An isolated sheet of trigonal WSSe (space group P3m1, #156) (1-layer) was studied in PBE+D3(BJ), where its theoretical smallest direct gap equals 1.814 eV. Measurements on WSSe (alloy, P63/mmc) find an optical gap of 1.77 eV (1 layer, micro-photoluminescence peak). A (100) slab of HfO$_2$ (thickness ≈ 9 Å, Sn substituted for the outermost Hf) was studied in GGA-PBE, where its ionization potential equals 5.48 eV. orthorhombic ordered Sn$_{0.5}$Si$_{0.5}$O$_2$ (space group C222$_1$, #20) was studied in MACE-MPA-0 (machine-learned potential), where its lowest optical phonon at the zone centre (negative if imaginary) equals 52.48 cm⁻¹. Within MACE-MPA-0 (machine-learned potential), the (11-20) surface plane of hexagonal CoAg (space group P-6m2, #187) (slab thickness = 4.0 Å) is found to have a surface energy of 1.12 J/m². Within GGA-PBEsol, the (110) surface plane of chalcopyrite CaGeN$_2$ (slab thickness = 5.7 Å) is found to have a surface energy of 1.41 J/m². monoclinic Nb$_2$SeS$_3$Br$_4$ (space group Cm, #8) was studied in SCAN (remark: doubtful: it includes the strain energy of another functional's geometry), where its energy of formation equals -1.01 eV per atom. The (10-10) surface of Mo3TlTe3 (space group P63/m) (8.2 Å film) was studied in PET-OMAD-S (machine-learned potential), where its surface energy equals 0.10 J/m². Within GGA-PBEsol, FeNi3B4 (space group Pm) is found to have a mean distance from Fe to its 7 nearest neighbours of 2.101 Å and a mean distance from Ni to its 7 nearest neighbours of 2.134 Å.